Calculated properties

With GGA-PBEsol, we obtain for the (110) surface of HfZrN2 (space group P4/mmm) (4.6 Å film) a WF of 2.82 eV.

With GGA-PBEsol, we obtain for the (110) surface of AgY (space group Pm-3m) (7.6 Å film) a WF of 3.31 eV.

As measured, Te (P3121) has a work function of 4.95 eV. Calculations on the tellurium-I(0001) surface (14.0 Å thick layer) with BLYP yield a WF of 4.38 eV.

Calculations on a slab cut parallel to the (100) plane of Co5 Fe2 (film thickness ~8 Å, {310}-oriented with respect to the parent cubic axes, Ti in place of the outermost Fe) with r²SCAN (remark: doubtful) yield a WF of 3.99 eV.

Calculations on the L21 Ni$_{2}$MnIn(110) surface (8.6 Å thick layer) with GGA-PBEsol yield a WF of 4.34 eV.

Calculations on a nanosheet of rhombohedral Bi1 Ge1 Sb1 Se4 (space group R3m, no. 160) (thickness 1 layer) with LDA (remark: doubtful) yield a WF of 5.81 eV.

With GGA-PBEsol, we obtain for the orthorhombic copper diselenide(010) surface (space group Pnnm, no. 58) (12.5 Å thick layer) a WF of 5.16 eV.

With GGA-PBE, we obtain for a slab cut parallel to the (001) plane of Hf1 Si6 Ta2 (t$_{film}$ ≈ 13 Å, surface ∥ parent {0001}_hex, V replacing the outermost Si) a WF of 4.97 eV.

Calculations on a (111) film of CaSr3 (about 14 Å thick, with Y for the outermost Ca) with GGA-PBE yield a WF of 2.67 eV.

With r²SCAN+SOC, we obtain for a (110) film of LaSe (about 8 Å thick) a WF of 2.35 eV.

Calculations on the trigonal Ag2 Au1(10$\bar{1}$1) surface (space group P$\bar{3}$m1, no. 164) (4.8 Å thick layer) with GGA-PBEsol yield a WF of 4.97 eV.

Calculations on a sheet of Ti2WSSe5 with GGA-PBEsol yield a WF of 5.76 eV.